DFT results

C10H8I2N2Pt (space group C2/c), under an applied pressure of 1.5 GPa by PET-OMat-S+D3(BJ) (machine-learned potential) (remark: doubtful: it relaxed to a cell whose proportions differ from the given one's by over 8%) => V/N 11.4 A^3/atom; vs experimental value: C10H8I2N2Pt (C2/c) at ambient pressure: volume = 13.24 Å³/atom (295 K, diffraction)